First-principles data

We ran SevenNet-l3i5+D3(BJ) (machine-learned potential) on the (0001) face of β-Ge3N4 (7.7 Å film) and found that its surface energy γ is 2.28 J/m².
When Va_C^{0} in Ge3Si2C (space group P3m1) (24-atom cell, from the pure elements) is calculated with r²SCAN, the formation energy is -1.72 eV.
When a neutral Nb vacancy in NbWSe4 (space group P-6m2) (24-atom cell, from the pure elements) is calculated with PBE+D3(BJ), the formation energy is 4.30 eV.
We ran r2SCAN+D3(BJ) on B_i^{0} in Ga3B2As5 (space group Cm) (30-atom cell) (remark: doubtful: the moment doesn't fit the electron count, so bands are partly filled on this k-mesh) and found that its net spin magnetisation per cell is 0.845 μ_B and its highest spin magnetic moment among all atomic sites is 0.158 μ_B.
We ran SevenNet-l3i5 (machine-learned potential) on Ti2S3O (space group Amm2) and found that its volume is 17.3 Å3/atom.
When ScInN2 (space group Pmm2) is calculated with HSE06, the calculated maximum gap around the Fermi energy is 2.522 eV and the calculated E_gap (HOMO-LUMO) is 2.522 eV.
When the (11-20) face of Al3P2As (space group P3m1) (3.9 Å film) is calculated with r²SCAN, the E_vac − E_CBM is 3.69 eV.
We ran PET-OMAD-S (machine-learned potential) on Va_Si^{0} (site 2 of 4) in IrTi3Si4 (space group Pm) (32-atom cell, from the pure elements) (remark: doubtful: the cell isn't fully relaxed) and found that its formation energy is 1.43 eV.
We ran PET-MAD-S 1.6 (machine-learned potential) on Ge3Sn3P2N6 (space group P-6) (remark: doubtful: the cell and its end members may not have kept one structure) and found that its mixing enthalpy with respect to P-6 Ge3Sn3N8 and P-6 Ge3Sn3P8 is 117.0 meV atom⁻¹.
When a freestanding sheet of AlGaTe2 (space group P3m1) (1 layer) is calculated with PBE+D3(BJ) (remark: doubtful), the IP is 5.12 eV.
When VNbO5 (space group Pnma) is calculated with HSE06, the calculated maximum gap around the Fermi energy is 3.244 eV and the calculated E_gap (HOMO-LUMO) is 3.244 eV.
Measurements on AlSb (F-43m) find a formation enthalpy of -12.44 kcal/mol (sphalerite, 298 K, extrapolated from 800 K with constant ΔCp, solid-electrolyte emf). When AlSb (space group F-43m) is calculated with rSCAN (remark: doubtful: it includes the strain energy of another functional's geometry), the ΔH_f is -0.29 eV atom⁻¹.
Experiment gives Ga2Te5 (I4/m) a smallest direct gap of 1.36 eV (film, optical absorption corrected for scattering). We ran r²SCAN on Ga2Te5 (space group I4/m) and found that its calculated band gap is 1.02 eV.
We ran PBE on the (11-20) face of hcp Y (space group P63/mmc) (9.0 Å film) and found that its near-Fermi-level density of states (DOS, window half-width ≈ 0.2 eV) is 1.962 states/eV per atom.
When the (010) face of Ga2InSb3 (space group Imm2) (20.2 Å film) is calculated with PBE+D3(BJ) (remark: doubtful: it includes the strain energy of another functional's geometry), the surface energy γ is 0.62 J/m².
When a film with its surfaces parallel to the (100) planes of CuNi (about 8 Å thick ({111} on the underlying cubic axes), with Ag for the outermost Cu) is calculated with PBEsol (remark: doubtful), the near-Fermi-level density of states (DOS, window half-width ≈ 0.2 eV) is 1.112 states/eV per atom and the highest spin magnetic moment among all atomic sites is 0.349 μ_B.
We ran PBE+D3(BJ) on the (010) face of Al2GaP3 (space group Imm2) (17.4 Å film) and found that its calculated direct band gap is 1.679 eV.
We ran PBE on N_O (2-fold site) in Au2O3 (space group Fdd2) (16.7% N) (remark: doubtful) and found that its a-axis lattice constant is 10.69 Å, its cell length b is 13.02 Å and its mean distance between the dopant and its 2 nearest neighbours is 1.961 Å.
When InAl2B3SbAs5 (space group Cm) is calculated with WC (remark: doubtful), the m_e* is 0.13 m0.
When the (10-10) face of wurtzite InN (9.3 Å film) is calculated with PBE, the average nearest-neighbor distance is 2.113 Å, the distance between the top and bottom atomic planes of the slab is 7.237 Å and the smallest interatomic separation is 2.056 Å.
When a neutral O interstitial in Al3InN4 (space group Pm-3m) (32-atom cell, from the pure elements) is calculated with PBE+D3(BJ) (remark: doubtful: it includes the strain energy of another functional's geometry), the formation energy is 0.04 eV.
When GeHfSn4N8 (space group Pm) is calculated with PBE (remark: doubtful: the cell and its end members may not have kept one structure), the mixing enthalpy with respect to Pm GeSn5N8 and Pm GeHf5N8 is 12.91 meV atom⁻¹.
In experiments on MgO (NaCl type, Fm-3m), the Young's modulus is 310 GPa (polycrystal). In experiments on MgO (periclase, Fm-3m), the shear modulus is 130.8 GPa (single crystal, 298 K, Hill average from single-crystal moduli). We ran PBEsol on B3 MgO and found that its Hill shear modulus is 45.66 GPa, its Hill Young's modulus E_H is 121.5 GPa, its elastic stiffness coefficient c11 is 145.5 GPa, its elastic stiffness coefficient c12 is 106.5 GPa and its elastic stiffness coefficient c44 is 79.73 GPa.
When a neutral Co-on-Hg antisite in Y3Hf3CoHg2 (space group Amm2) (27-atom cell) is calculated with PBEsol, the near-Fermi-level density of states (DOS, window half-width ≈ 0.4 eV) is 1.158 states/eV per atom.
When Ga_Ge (site 2 of 2) in ScGe2SbTe5 (space group P3m1) (1 in 8) is calculated with LDA (remark: doubtful: it includes the strain energy of another functional's geometry), the substitutional energy is -0.04 eV.
We ran PBEsol on TiGe2O6 (space group C2) (remark: doubtful) and found that its average nearest-neighbor distance is 1.769 Å and its average bond length from Ge to its 4 closest atoms is 1.769 Å.
When Va_Te^{0} (site 1 of 4) in MoZrTe4 (space group P21/m) (24-atom cell) is calculated with r2SCAN+rVV10, the average nearest-neighbor outward relaxation at the defect site is 0.083 Å and the maximum host-atom displacement Δr_max is 0.263 Å.
When Lu2GeSiO7 (space group Cm) is calculated with SCAN (remark: doubtful: it includes the strain energy of another functional's geometry), the ΔH_f is -3.26 eV atom⁻¹.
When the (11-20) face of ZnHg2S2Se (space group P3m1) (6.2 Å film) is calculated with r2SCAN+D3(BJ)-ATM, the IP is 5.91 eV.
We ran r²SCAN on the (100) surface of FeCoNi (space group C2/m) (17.8 Å film) and found that its near-Fermi-level density of states (DOS, window half-width ≈ 0.2 eV) is 0.800 states/eV per atom, its spin polarization near the Fermi level is -67.84 % and its highest spin magnetic moment among all atomic sites is 2.674 μ_B.
When Mo2S2SeTe (space group Cm) is calculated with LDA (remark: doubtful), the m_e* is 0.56 m0.
We ran r²SCAN on a sheet of BSb (space group Fmm2) (3 layers) (remark: doubtful: the cells may differ in a second way, such as a distortion that only some of them made, so their differences needn't come from the stated change) and found that its E_vac − E_CBM is 4.79 eV.